| formula | symmetry | case | expt. | method | remark | volume [Å³/atom] |
|---|---|---|---|---|---|---|
| Mg3S2Te | P-3m1, No. 164 | - | - | optPBE-vdW | - | 20.7 |
| CsLuCdS3 | Cmcm, No. 63 | - | - | optB88-vdW | - | 27.9 |
| VSe | Cmcm, No. 63 | - | VSe (P63/mmc): volume 16.59 Å³/atom (diffraction) | MACE-MPA-0 (machine-learned potential) | doubtful | 17.9 |
| RuCuAl3 | I4mm | - | - | DFT-PBEsol | - | 13.5 |
| keatite (SiO2) | - | - | volume 13.22 Å³/atom (293 K, diffraction) | non-SCC DFTB (tight binding) | - | 13.4 |
| guanajuatite (Bi2Se3) | - | - | volume 28.11 Å³/atom (diffraction) | GFN1-xTB (tight binding) | doubtful: it relaxed to a cell whose proportions differ from the given one's by over 8% | 25.2 |
| MgCr3VS8 | R3m, No. 160 | - | - | DFT-PBEsol | - | 17.9 |
| MgPbSn2Te4 | Cmmm, No. 65 | - | - | DFT-PBEsol | - | 30.3 |
| Co7Al | Fm-3m | +0.75% biaxial strain in the (001) plane | - | DFT-PBEsol | - | 10.7 |
| hexagonal HgO | - | - | HgO (Imm2): volume 16.13 Å³/atom (diffraction) | vdW-DF-C09 | - | 14.9 |
| Mg8Ag6AlIn | I4/mmm, No. 139 | - | - | DFT-PBEsol | - | 18.5 |
| La4Ni8AgPtSb6 | I-42m | - | - | DFT-PBEsol | - | 19.0 |
| sigma-phase Ta2Al | - | +0.5% uniaxial strain along [100] | - | PET-MAD-S 1.6 (machine-learned potential) | - | 17.0 |
| MgCd3SeTe3 | Amm2, No. 38 | - | - | MACE-MPA-0 (machine-learned potential) | - | 34.5 |
| LuVNO | P4/mmm | - | - | DFT-r2SCAN | - | 11.7 |
| Ti8Co7Ir | I4/mmm, No. 139 | at 16 GPa | - | DFT-PBEsol | - | 12.1 |
| Mg2Cd3SeSTe3 | C2221 | - | - | DFT-PBEsol | - | 30.4 |
| Sr2Au3Ag4 | Fmmm, No. 69 | -1.5% uniaxial strain along [001] | - | DFT-HSE06 | - | 22.0 |
| TiS2 | R-3m, No. 166 | at 4 GPa | TiS2 (C2/m) at ambient pressure: volume 39.12 Å³/atom (diffraction) | DFT (LDA) | - | 17.7 |
| Au2Pb3 | P63/mmc, No. 194 | - | - | DFT-HSE06 | - | 27.1 |
| RuTi3Al4 | P4/mmm | - | - | DFT-PBEsol | - | 15.1 |
| SbB3N4 | Cm, No. 8 | - | - | GFN1-xTB (tight binding) | - | 9.3 |
| TaNi7 | I4/mmm | - | - | DFT-PBEsol | - | 11.1 |
| SrO2 | I4/mmm, No. 139 | at 3 GPa | SrO2 (I4/mmm) at ambient pressure: volume 13.76 Å³/atom (diffraction) | DFT-PBEsol | - | 13.3 |